First-principles data

With rev-vdW-DF2, we obtain for ordered SbGaS0.5Te1.5Se (Cm, no. 8) a density of electronic states g(E) within roughly 0.4 eV on either side of the Fermi level of 0.244 states/eV per atom. Calculations on Sb-site Si (next to 2 Au and 3 Se) in Au1 Sb3 Se3 (P2_1/m, no. 11) (1 of 12 replaced) with GGA-PBEsol yield a ΔE_sub of 0.28 eV. With DFT-LDA, we obtain for a neutral Ba vacancy (site 1 of 2) in Ba3ZrTi2O9 (P-3m1) (30-atom cell, from the pure elements) (remark: doubtful: it includes the strain energy of another functional's geometry) an E_f of 9.51 eV. With r2SCAN+D3(BJ)+SOC, we obtain for a neutral Ge vacancy (site 1 of 3) in Ca2 Ge4 Pd1 Pt3 (P-4m2, no. 115) (30 atoms per supercell) a density of electronic states g(E) within roughly 0.4 eV on either side of the Fermi level of 0.487 states/eV per atom. With PBEsol+D3(BJ), we obtain for Ga2 Mg1 (I4/mmm, no. 139) (remark: doubtful: it includes the strain energy of another functional's geometry) a ΔEf of -0.10 eV atom⁻¹. Experiment gives Ga2 Mg1 (phase not stated) a formation enthalpy of -34.2 kJ/mol (referred to solid Mg and solid Ga). With r²SCAN, we obtain for the (001) surface of AgInSn3 (C2/m) (11.6 Å film) an average distance from each atom to its closest neighbor of 2.802 angstrom, a film thickness t from the outermost nuclear positions of 9.193 angstrom and a minimum nearest-neighbour distance of 2.729 angstrom. Calculations on Al3 Ce1 Ni2 (P6/mmm, no. 191) with r²SCAN yield a cell length a of 5.253 angstrom and a unit-cell parameter c of 4.019 angstrom. In the lab, Al3 Ce1 Ni2 (P6/mmm) shows a = 5.329, c = 4.052 Å (polycrystal, powder X-ray diffraction). Calculations on Al1 In1 La1 Pd4 (I-4m2, no. 119) with LDA (VWN) (remark: doubtful: it includes the strain energy of another functional's geometry) yield a mixing energy relative to LaPd4In2 and LaPd4Al2 in the I4/mmm structure of 11.32 meV per atom. With r²SCAN, we obtain for Se substituting for I (site 1 of 3) in CsRb4I5 (Immm) (1 in 15) (remark: doubtful: two programs disagree under PBEsol) a largest atomic spin magnetic moment of 0.852 Bohr magnetons. Calculations on the (1 1 0) face of ordered HgSe0.5Te0.5 (I-42d, no. 122) (t_film = 4.5 Å) with HSE yield a theoretical min. direct gap of 1.909 eV. Calculations on Ba5 In4 Mg4 (C2/m, no. 12) with PET-OMAD-S (machine-learned potential) yield a Hill-averaged shear modulus GH of 9.52 GPa, a polycrystalline Young's modulus (Hill) of 25.14 GPa and a Poisson's ratio (Voigt–Reuss–Hill average) of 0.321. Calculations on the (100) surface of V4NiGa (Cmmm) (5.9 Å film) with r2SCAN+rVV10 yield a workfunction of 4.62 eV. With OFR2, we obtain for Mg-site Au in Mg1 O4 V2 (I4_1/amd, no. 141) (1 of 4 replaced) (remark: not the ground state) a density of electronic states g(E) within roughly 0.4 eV on either side of the Fermi level of 0.511 states/eV per atom, a spin polarisation near the Fermi level of 96.44 %, a net spin magnetisation per cell of 15 Bohr magnetons and a largest atomic spin magnetic moment of 1.764 Bohr magnetons. With HISS, we obtain for Sr-site Rb in Cu2 O2 Sr1 (I4_1/amd, no. 141) (1 of 6 replaced) a theoretical maximum gap around the Fermi energy of 2.551 eV, a theoretical energy of the lowest unoccupied state relative to the highest occupied state of 0.881 eV, a net spin magnetisation per cell of 1 Bohr magnetons and a largest atomic spin magnetic moment of 0.213 Bohr magnetons. As measured, undoped Cu2 O2 Sr1 (I41/amd) has a band gap of 3.3 eV (298 K). Calculations on ordered Ta1.5Nb1.5WC2 (P3m1, no. 156) with r²SCAN yield a cell length a of 3.106 angstrom and a unit-cell parameter c of 19.47 angstrom. With GGA-PBEsol, we obtain for a (100) surface slab of barium thioaluminate (≈8-Å-thick layer, indices in the ordered crystal's lattice basis) a theoretical min. direct gap of 3.533 eV. With TM, we obtain for a (110) surface slab of In1 Mg1 Pt1 (~11 Å thick, outermost In replaced by Ga) a density of electronic states g(E) within roughly 0.2 eV on either side of the Fermi level of 0.487 states/eV per atom. Calculations on CdSiP2 (I-42d) with r²SCAN yield a cell length a of 5.695 angstrom and a unit-cell parameter c of 10.48 angstrom. In the lab, it shows a = 5.678, c = 10.423 Å (tetragonal). Calculations on La-site Y in Au2 La3 Mg3 Pd1 (P31m, no. 157) (1 of 9 replaced) with GGA-PBEsol yield a density of electronic states g(E) within roughly 0.4 eV on either side of the Fermi level of 0.838 states/eV per atom. With DFT-LDA, we obtain for a Se substitutional in a sheet of astatine (1 of 32 replaced) a CBM depth below vacuum of 5.96 eV. Calculations on Se substituting for F (2-fold site) in PdAgF4 (C2/c) (1 in 16) with r²SCAN yield a ΔE_sub of 1.27 eV. With r2SCAN+D3(BJ)-ATM, we obtain for the (1 1 0) face of Mg4 Sn3 Zn1 (P4/mmm, no. 123) (t_film = 4.5 Å) a theoretical bandgap of 0.00 eV. With r²SCAN, we obtain for ordered Mg0.2Zn0.8Se0.2Te0.3S0.5 (Pm, no. 6) an average volume per atom of 23.4 Å3/atom. Calculations on Se substituting for S in AgCNS (Pnnm) (1 in 16) with DD-PBE0 yield a theoretical maximum gap around the Fermi energy of 4.471 eV and a theoretical energy of the lowest unoccupied state relative to the highest occupied state of 4.471 eV. As measured, AgCNS (C2/c) has a band gap of 3.4 eV (powder, nanostructure, diffuse reflectance).